Calculations on Heusler Ni2MnSn with r²SCAN yield a density of states within about 0.2 eV of the Fermi level of 0.504 states/eV per atom, a mean Fermi velocity of 5.785 10⁵ m/s, a spin polarisation near the Fermi level of -23.24 % and a largest spin moment on one atom of 3.844 μB.

Calculations on Mo4STe7 (P3m1) with LAK (remark: doubtful: the gap is so narrow that the bands may be crossed or inverted) yield a theoretical smallest direct gap of 0.085 eV.

Calculations on rhombohedral Cd3Zn2S3Se2 (R3m, rhombohedral) with LDA yield a mean electron effective mass of 0.10 electron masses.

Calculations on hexagonal CaTaTe3 (P6_3/mmc, hexagonal) with PBE yield a volume of 31.0 Å³ per atom.

With PBEsol, we obtain for thortveitite (Sc2Si2O7) (C2/m) (+2% biaxial strain in the (001) plane) a mean electron effective mass of 1.94 electron masses.

With PET-OMAD-S (machine-learned potential), we obtain for trigonal ScGaN2 (P3m1, trigonal) a volume of 12.8 Å³ per atom.

With PBEsol, we obtain for rhombohedral Ta4Nb3C7 (R-3m, rhombohedral) (+3% biaxial strain in the (0001) plane, other dimensions held) a theoretical band gap of 0.00 eV.

With PBE, we obtain for tetragonal ScInN2 (P4/mmm, tetragonal) a bulk modulus of 177 GPa.

With PBE+D3(BJ), we obtain for monoclinic BiSb3Te6 (Cm, monoclinic) (+3% biaxial strain in the (100) plane) a lattice constant a of 14.81 Å, a lattice constant b of 4.386 Å, a lattice constant c of 9.961 Å, a density of 6.922 g/cm³, a mean distance to the nearest neighbour of 2.914 Å and a shortest distance from Sb to its first shell of neighbours of 2.866 Å.

With LDA, we obtain for GeBi3SbTe7 (P3m1) a volume of 31.0 Å³ per atom.

Calculations on γ-Si3N4 with PBE (remark: doubtful: it includes the strain energy of another functional's geometry) yield an energy relative to the P31c structure of 144.4 meV/atom.

In experiments on unstrained AuTe2I (Pmma), the volume is 30.24 Å³/atom (diffraction). With PET-OMat-S (machine-learned potential), we obtain for orthorhombic AuTe2I (Pmma, orthorhombic) (-2.4% uniaxial strain along [010]) a volume of 31.9 Å³ per atom.

Calculations on a sheet of V2SSe3 with r²SCAN yield a largest spin moment on one atom of 1.073 μB.

With rigid-ion Morse (force field), we obtain for rhombohedral Mg3ZnO4 (R-3m, rhombohedral) (remark: without LO-TO splitting) a highest zone-center phonon frequency of 717 cm⁻¹.

Experimentally, unstrained LaCuOS (tetragonal, P4/nmm) has an optical gap of 3.14 eV (direct). Calculations on tetragonal LaCuOS (P4/nmm, tetragonal) (+2% biaxial strain in the (001) plane) with WC yield a theoretical band gap of 1.48 eV.

Calculations on theta-TaN (at 6 GPa) with PBEsol yield a density of states within about 0.2 eV of the Fermi level of 0.035 states/eV per atom.

With PBE, we obtain for CaCO3 (Pnma) (remark: doubtful) a hole mass (harmonic mean over directions) of 2.868 m_e.

With PBE+D3(BJ), we obtain for monoclinic WSTe (Cm, monoclinic) (-2.4% uniaxial strain along [100]) (remark: doubtful) a mean electron effective mass of 0.53 electron masses.

Calculations on rhombohedral In2NSb (R-3m, rhombohedral) with r²SCAN+rVV10 yield a density of states within about 0.2 eV of the Fermi level of 0.394 states/eV per atom and a mean Fermi velocity of 7.243 10⁵ m/s.

Experimentally, unstrained ZnO (adamantine, P63mc) has a band gap of 3.3 eV (300 K). With SCAN, we obtain for wurtzite ZnO (P63mc) (+5.4% shear strain between [1-100] and [0001]) a theoretical band gap of 1.04 eV.

Calculations on Ga3NAs2 (P3m1) with PBEsol yield an elastic constant C44 of 39.60 GPa.

Calculations on TaMoTe4 (P-6m2) (+1.2% biaxial strain in the (0001) plane) with PBE yield a density of states within about 0.2 eV of the Fermi level of 0.527 states/eV per atom.

Calculations on TiWAl6 (Cmmm) with EAM (force field) (remark: doubtful: it relaxed to a cell whose proportions differ from the given one's by over 8%) yield a lowest optical phonon at the zone centre (negative if imaginary) of 50.69 cm⁻¹.

In the lab, SnO2 (rutile, P42/mnm) shows a highest zone-centre phonon of 782 cm⁻¹ (single crystal, B2g). With rigid-ion Morse (force field), we obtain for fluorite-type SnO2 (Fm-3m) (remark: without LO-TO splitting) a highest zone-center phonon frequency of 660 cm⁻¹.

With r²SCAN, we obtain for tetragonal Ba2ScNbO6 (P4/mmm, tetragonal) (+1% uniaxial strain along [110], other dimensions held) a theoretical smallest direct gap of 1.026 eV.

As measured, unstrained BaZrO3 (Pm-3m) has a volume of 14.73 Å³/atom (diffraction). With LDA, we obtain for cubic BaZrO3 (Pm-3m) (+1.5% biaxial strain in the (001) plane) a volume of 14.7 Å³ per atom.

Calculations on orthorhombic MnFePd3Co3 (Amm2, orthorhombic) with PET-OMat-S (machine-learned potential) (remark: without LO-TO splitting) yield a highest zone-center phonon frequency of 245 cm⁻¹.

Calculations on trigonal TaNbC2 (P-3m1, trigonal) with r²SCAN yield a volume of 11.8 Å³ per atom.

Experimentally, NaMnF4 (P21/c) has a volume of 12.78 Å³/atom (diffraction). With PBE, we obtain for monoclinic NaMnF4 (P2_1/c, monoclinic) (spins ferromagnetic) a volume of 13.7 Å³ per atom.

Measurements on Rh (Fm-3m) at ambient pressure find a volume of 13.75 Å³/atom (diffraction). With r²SCAN, we obtain for face-centered cubic Rh (at 5 GPa) a volume of 13.5 Å³ per atom.

With r²SCAN, we obtain for a sheet of GeTe an electron affinity of 3.30 eV.

Calculations on tetragonal HfZr2TiO8 (P-42m, tetragonal) (at 7.5 GPa) with PBEsol yield a volume of 10.4 Å³ per atom.